Crystal	Symmetry	Case	experiment	Functional	Remark	Result
body-centered cubic molybdenum	-	-	volume = 15.57 Å³/atom (diffraction)	r2SCAN+rVV10	-	average volume per atom 15.6 Å³ per atom
Co3Mn	Pm-3m	-	-	MACE-MPA-0 (machine-learned potential)	-	average volume per atom 11.2 Å³ per atom
Ge7Si5	P3m1, No. 156	+3% (10-10) biaxial strain	-	LAK	-	average volume per atom 23.6 Å³ per atom
Sc2YLaO6	I-42m, No. 121	(110) in-plane biaxial strain of +1.5%, no out-of-plane cell relaxation	-	GGA-PBEsol	-	strain energy 7.266 meV atom⁻¹; average in-plane normal stress (+ tensile, − compressive) 6.306 GPa
LaFeAl2O6	R32	-	-	r²SCAN	not the ground state	magnetic moment per atom 0.50 μB per atom
wurtzite ZnO	P63mc	+1.5% uniaxial strain along [11-20]	unstrained ZnO (P63mc): band gap = 3.2 eV (bulk)	GW (G0W0@PBE)	-	theoretical lowest direct band-gap energy E_dir 1.954 eV
Li4PCl	R-3m, No. 166	-	-	GGA-PBEsol	-	elastic stiffness coefficient c33 35.83 GPa; elastic stiffness coefficient c44 12.11 GPa
Mg7CaGe4	P-43m, No. 215	-	-	PET-OMAD-S+D3(BJ) (machine-learned potential)	-	lowest zone-center optical phonon frequency (negative if imaginary) 109.2 cm⁻¹
ReSSe	P63mc, No. 186	-	-	GGA-PBE	-	density of states within about 0.2 eV of the Fermi energy 0.715 states/eV per atom
TaSiC2	P3m1	-1.2% uniaxial strain along [0001]	-	SevenNet-l3i5 (machine-learned potential)	-	average volume per atom 12.2 Å³ per atom
fluorite cadmium difluoride	Fm-3m, No. 225	P = 1.5 GPa	CdF2 (Fm-3m) at ambient pressure: volume = 13.03 Å³/atom (diffraction)	r²SCAN	-	average volume per atom 13.0 Å³ per atom
Sn2Ge2SSe3	Pm, No. 6	+3% (001) biaxial strain	-	rVV10	doubtful	electron band mass 0.41 m0
ditantalum pentoxide	I4/mmm, No. 139	-	Ta2O5 (Pmmm): volume = 12.73 Å³/atom (diffraction)	SevenNet-l3i5 (machine-learned potential)	-	average volume per atom 19.3 Å³ per atom
Ga3InO6	Cm, No. 8	-0.5% (010) biaxial strain	-	GFN1-xTB (tight binding)	-	average volume per atom 12.5 Å³ per atom
AlAgTe2O8	P2/c, No. 13	using the AgAlW2O8 cell parameters	-	GGA-PBEsol	-	theoretical band gap 0.00 eV
W2TiHfSi4	Pmm2, No. 25	-	-	GGA-PBE	-	density of states within about 0.2 eV of the Fermi energy 0.450 states/eV per atom
bismuth scandium oxide	R3c, No. 161	using the BiFeO3 cell parameters	-	HSE	-	theoretical lowest direct band-gap energy E_dir 4.172 eV
Ti	Im-3m	at 2 GPa	Ti (Im-3m) at ambient pressure: volume = 17.68 Å³/atom (298 K, diffraction)	GFN1-xTB (tight binding)	-	average volume per atom 17.5 Å³ per atom
cubic dipotassium hexabromoplatinate	Fm-3m, No. 225	[110]–[001] shear strain: +3.6%	-	r²SCAN	-	mean nearest-neighbour distance 2.734 Å; distance from platinum to the closest atom in its first coordination shell 2.483 Å; longest center-to-vertex distance in the Pt coordination polyhedron 2.484 Å
NiRuGe2	Pmc21, No. 26	-	-	DFT-LDA	-	mass per unit volume 9.397 g/cm3; mean nearest-neighbour distance 2.362 Å; a-axis lattice constant 3.113 Å; b 6.099 Å; lattice parameter c 5.677 Å; Ru-site bond length averaged over the 10 nearest neighbours 2.635 Å
LiSbSe2	P3m1	-	-	GGA-PBEsol	-	average volume per atom 28.1 Å³ per atom
MoW7	C2/m, No. 12	-2.4% (001) biaxial strain	-	r²SCAN	doubtful	strain energy 33.78 meV atom⁻¹
Zn2SnSiO6	R3	+1.2% biaxial strain in the (0001) plane	-	rigid-ion Morse (force field)	-	strain energy 3.811 meV atom⁻¹; average in-plane normal stress (+ tensile, − compressive) 4.926 GPa
BeHgCdTe3	P3m1, No. 156	-1.5% uniaxial deformation along [1-100]	-	MACE-MPA-0 (machine-learned potential)	-	average volume per atom 31.9 Å³ per atom